Computed values

[DFT (LDA)] trigonal SnPbSi (space group P3m1, trigonal) (remark: without LO-TO splitting): ω_max(Γ) = 439 cm⁻¹
[DFT (r2SCAN)] tetragonal Ti2NiB2 (space group P4/mbm, tetragonal): basal-plane ρe-ph at 300 K = 62.50 μΩ·cm, phonon-induced electrical resistivity in the c direction at 300 K = 33.32 μΩ·cm, EPC constant λ = 0.349, electron MFP at 300 K = 4.071 nm
[PET-OMAD-S+D3(BJ) (machine-learned potential)] tetragonal MgCdZn2S4 (space group I-42m, tetragonal), [110] axis strained uniaxially by -1.5%: cell volume per atom = 20.6 Å³ per atom
[DFT (LDA)] cubic MnPd2Ga (space group Fm-3m, cubic): electronic density of states near the Fermi level (within about 0.2 eV) = 0.517 states/eV per atom, average Fermi velocity = 5.603 10⁵ m/s, spin polarization P close to the Fermi level = -23.87 %, largest single-site spin moment (m_max) = 3.550 μB
[DFT (r2SCAN)] cubic SnHg3S4 (space group P-43m, cubic): ΔHf = -0.19 eV atom⁻¹
[DFT (LDA)] tetragonal MgTiPt6 (space group P4/mmm, tetragonal): cell volume per atom = 14.5 Å³ per atom
[DFT (r2SCAN)] Y3TiN4 (space group Cmmm): cell volume per atom = 13.2 Å³ per atom
[B1WC] rhombohedral MgTe (space group R3m, rhombohedral): theoretical Eg = 3.25 eV; vs observed: MgTe (F-43m): band gap = 3.5 eV (quoted in the Experimental column of Table 1)